Q: What does PBEsol+U give for monoclinic Mn2F5 [#12] (remark: without LO-TO splitting)?
A: The top optical phonon is 580 cm-1.

Task: estimate the PBEsol+U result for FeVO3 [R-3] (remark: without LO-TO splitting).
Answer: top optical phonon 620 cm-1

Q: What does r2SCAN+rVV10 give for Zn4Te3S [P-43m] (remark: without LO-TO splitting)?
A: The top optical phonon is 262 cm-1.

Q: What does r2SCAN+D4 give for monoclinic ZrH2Si2O5 [#5] (remark: without LO-TO splitting)?
A: The top optical phonon is 2226 cm-1.

Task: estimate the PBEsol+U result for β-MnO2 [P42/mnm] (remark: without LO-TO splitting).
Answer: top optical phonon 767 cm-1
Measurements on MnO2 (lambda, delithiated spinel, Fd-3m) find a highest zone-centre phonon of 640 cm⁻¹ (powder, ex situ Raman mapping).

Task: estimate the PBEsol+U result for orthorhombic Ba2FeO4 [#64] (remark: without LO-TO splitting).
Answer: top optical phonon 559 cm-1

Q: What does DFT-r2SCAN give for CsSrTeCl [P4/nmm] (remark: without LO-TO splitting)?
A: The top optical phonon is 135 cm-1.

Q: What does r2SCAN+rVV10 give for CsGeI3 [R3m] (remark: without LO-TO splitting)?
A: The top optical phonon is 134 cm-1.

Q: What does DFT-r2SCAN give for Ac2MgSiO6 [Fm-3m] (remark: without LO-TO splitting)?
A: The top optical phonon is 743 cm-1.

Q: What does r2SCAN+rVV10 give for cubic SrPb3S4 [#221] (remark: without LO-TO splitting)?
A: The top optical phonon is 221 cm-1.

Task: estimate the PBEsol+U result for Ce2UO5 [R-3m] (remark: without LO-TO splitting).
Answer: top optical phonon 523 cm-1

Task: estimate the r2SCAN+D4 result for monoclinic C5H7S2Cl [#11] (remark: without LO-TO splitting).
Answer: top optical phonon 3178 cm-1

Q: What does PBE+U give for trigonal KCoIO6 [#149] (remark: without LO-TO splitting)?
A: The top optical phonon is 673 cm-1.

Q: What does r2SCAN+D4 give for monoclinic Lu(OH)Cl2 [#11] (remark: without LO-TO splitting)?
A: The top optical phonon is 3712 cm-1.